{"formula": "VTlCs2Se4", "sg": "I-42m", "case": "-2.25% axial strain along [110] at fixed cross-section", "xc": "DFT (LDA)", "energy relative to the unstrained cell [meV/atom]": 1.543, "uniaxial stress, positive in tension [GPa]": -0.641}
{"formula": "NaCu2VSe4", "sg": "P-42m", "xc": "mBEEF", "theoretical smallest direct gap [eV]": 1.070}
{"formula": "TlBiF6", "sg": "R-3", "xc": "DFT-HSE06", "theoretical smallest direct gap [eV]": 4.381}
{"formula": "Al2PtNb", "sg": "P4/mmm", "case": "uniaxially strained by +1.5% along [001]", "xc": "DFT-PBEsol", "volume [Å³ per atom]": 15.3}
{"formula": "SbTe2", "sg": "C2/m", "case": "fixed AsTe2 cell", "xc": "PBEsol+D3", "theoretical band gap [eV]": 0.00}
{"formula": "IrRbS2", "sg": "R-3m", "xc": "DFT-PBEsol", "lowest optical phonon at the zone centre (negative if imaginary) [cm⁻¹]": 79.10, "mean electronic relative permittivity": 9.244, "long-wavelength refractive index (mean over directions)": 3.040}
{"formula": "In5N2P2As", "sg": "R3m", "xc": "r2SCAN+SOC", "energy of formation [eV per atom]": -0.06}
{"formula": "In2CuAgSe4", "sg": "I-4", "xc": "PET-OMAD-S (machine-learned potential)", "volume [Å³ per atom]": 25.6}
{"formula": "InKCl4", "sg": "I-4", "xc": "DFT-HSE06", "remark": "doubtful: it relaxed to a cell whose proportions differ from the given one's by over 8%", "lowest optical phonon at the zone centre (negative if imaginary) [cm⁻¹]": -32.27}
{"formula": "Ga2SeS", "sg": "R3m", "case": "uniaxially strained by -0.5% along [1-100]", "xc": "TASK", "theoretical band gap [eV]": 2.29}
{"formula": "rock-salt BaO", "sg": "Fm-3m", "xc": "DFT-r2SCAN", "lattice constant a [Å]": 5.544, "density [g/cm³]": 5.977, "mean distance to the nearest neighbour [Å]": 2.772, "shortest distance from O to its first shell of neighbours [Å]": 2.772, "longest distance from O to its first shell of neighbours [Å]": 2.772, "measured": "a = 5.539 Å (298 K, stoichiometric, second camera, X-ray diffraction), density = 6.09 g/cm³ (halite, calculated from molar volume)"}
{"formula": "AlHg2CuS4", "sg": "I-4", "xc": "DFT-PBEsol", "shear modulus (Hill average) [GPa]": 23.90, "Young's modulus (Hill average) [GPa]": 64.66, "elastic constant C11 [GPa]": 94.12, "elastic constant C12 [GPa]": 64.82, "elastic constant C13 [GPa]": 63.38}
{"formula": "GaLi2LuS4", "sg": "I-4", "xc": "PET-OMat-S (machine-learned potential)", "lowest optical phonon at the zone centre (negative if imaginary) [cm⁻¹]": 87.34}
{"formula": "chalcopyrite copper indium disulfide", "sg": "I-42d", "case": "under 1.5 GPa", "xc": "DFT-PBEsol", "remark": "without LO-TO splitting", "top optical phonon [cm⁻¹]": 329, "measured": "CuInS2 (I-42d) at ambient pressure: highest zone-centre phonon = 328 cm⁻¹ (infrared spectroscopy)"}
{"formula": "Ta2Se5", "sg": "C2/m", "xc": "DFT-r2SCAN", "mean distance from the Se site to its 2 nearest neighbours [Å]": 2.480}
{"formula": "Ge2SSe3", "sg": "Cm", "case": "-1.2% biaxial strain in the (001) plane", "xc": "rVV10", "theoretical smallest direct gap [eV]": 0.796}